Computed values

Formula; Symmetry; Case; measured; Functional; Volume [Å³/atom]
MoNi2; P6/mmm; -; -; EAM (force field); 13.1
ZrFe₃Co₂; Imm2; -; -; MACE-MPA-0 (machine-learned potential); 13.3
ordered Zn₀.₇₅Cd₀.₂₅AsP; P1; -; -; DFT (LDA); 19.8
CsRbHCl; R3m; -; -; DFT-PBEsol; 33.4
CH₂ClF; P2₁; at 2 GPa; CH2ClF (P21) at ambient pressure: volume 13.39 Å³/atom (30 K, diffraction); HSE06+D3; 11.7
Cu2AuIn; P4/mmm; -; -; SCAN+rVV10; 14.9
Sc₂PdAg; P4/mmm; -; -; DFT-HSE06; 19.1
KMgP; P4/nmm; -; -; DFT-r2SCAN; 24.9
MgZnGa; F4̄3m; -; -; GAM; 21.0
RbCrF6; R-3; -2.4% biaxial strain in the (0001) plane; -; LDA+U; 12.8
Al₄CO₄; Cmc2₁; uniaxial strain ε = +0.75% along [001]; unstrained Al4CO4 (Cmc21): volume 12.46 Å³/atom (diffraction); DFT-PBEsol; 12.5
Mo6IrAl; Pm-3; -; -; r²SCAN+SOC; 15.3
Sc₃CoAl₄; Im3̄m; -; -; DFT-r2SCAN; 17.8
ordered Mg₀.₂Cd₀.₄Hg₀.₄Se; Imm2; -; -; PET-OMAD-S (machine-learned potential); 28.0
ZrV₂C₂; R3̄m; -; -; r²SCAN-L; 11.9
Cd3HgTe4; R3m; +1.5% uniaxial strain along [1-100]; -; DFT-r2SCAN; 35.5